First-principles data

Within WC, LiGaSe2 (I-42d) is found to have a hole mass (harmonic mean over directions) of 0.432 m_e.

ordered Ga0.5Al0.5Sb (P2/m) was studied in GGA-PBEsol, where its shear modulus (Hill average) equals 25.89 GPa, its Young's modulus (Hill average) equals 66.20 GPa, its Poisson's ratio (Hill average) equals 0.278, its Vickers hardness (empirical estimate) equals 3.910 GPa, its longitudinal speed of sound in a polycrystal equals 4.188 km/s and its transverse speed of sound in a polycrystal equals 2.321 km/s. As measured, Ga0.5Al0.5Sb (alloy, F-43m) has a Knoop hardness of 335 kgf/mm² (polycrystal).

Within GGA-PBEsol, BaSrLaRuO6 (R3) (remark: not the ground state; doubtful: the gap is so narrow that the bands may be inverted) is found to have a hole mass (harmonic mean over directions) of 2.966 m_e.

Within PBEsol+DMFT, the chromium nitride Cr3N (P6322) ((0001)-plane biaxial strain: -3%) is found to have a largest lasting moment of a d shell in the paramagnet of 0.306 μB, a largest instantaneous moment of a d shell of 2.020 μB and a mass enhancement of the quasiparticles of 1.427.

the cadmium tin arsenide CdSn2As2 (R-3m) was studied in r2SCAN+rVV10, where its lowest optical phonon at the zone centre (negative if imaginary) equals 66.28 cm⁻¹.

As1 Li3 S1 Se3 (Cm) (with the lattice vectors of Li3SbSe3S) was studied in r²SCAN (remark: without LO-TO splitting), where its highest zone-center phonon frequency equals 373 cm⁻¹.

Within TM, YZnSn2 intermetallic (P4/nmm) ((001)-plane biaxial strain: +1%, cell clamped out of plane) is found to have a density of states within about 0.2 eV of the Fermi level of 0.415 states/eV per atom.

Within PET-OMat-S (machine-learned potential), Mn2OsSn intermetallic (F-43m) (with the lattice vectors of Mn2FeSn) (remark: without LO-TO splitting) is found to have a highest zone-center phonon frequency of 264 cm⁻¹.

Within r²SCAN, Ag1 B1 S2 (C2/m) is found to have a calculated band gap of 0.00 eV.

Within GGA-PBEsol, Ag1 Cu1 Hg1 S4 Sn1 (I-4) is found to have a shear modulus (Hill average) of 19.65 GPa, a Young's modulus (Hill average) of 53.79 GPa, an elastic constant C11 of 84.68 GPa, an elastic constant C12 of 61.88 GPa, an elastic constant C13 of 60.04 GPa and an elastic constant C33 of 80.89 GPa.

Within MACE-MPA-0 (machine-learned potential), bismuth indate (Cm) is found to have a volume of 17.1 Å³ per atom. As measured, BiInO3 (Pna21) has a volume of 13.99 Å³/atom (diffraction).

TaPd intermetallic (Pmma) was studied in GGA-PBEsol, where its formation energy equals -0.28 eV per atom.

ordered Pt5In0.5Ga0.5 (C2/m) was studied in PET-OMat-S (machine-learned potential), where its formation energy equals -0.26 eV per atom.

Within EAM (force field), columbium (Fddd) is found to have a volume of 18.3 Å³ per atom. In experiments on Nb (Im-3m), the volume is 18.56 Å³/atom (diffraction).

the barium lanthanum tantalum oxide Ba2LaTaO6 (R-3) (+2.4% strain applied along the [1-100] axis) was studied in HSE, where its lattice constant c equals 14.79 Å, its density equals 7.078 g/cm³, its mean distance to the nearest neighbour equals 2.191 Å and its mean transverse strain equals -0.879 %.

1T-niobium(IV) telluride (P-3m1) (-0.5% strain applied along the [1-100] axis) was studied in HSE06+D3(BJ), where its density of states within about 0.2 eV of the Fermi level equals 0.496 states/eV per atom, its mean Fermi velocity equals 5.871 10⁵ m/s, its energy relative to the unstrained cell equals 0.195 meV/atom and its uniaxial stress, positive in tension equals -0.518 GPa.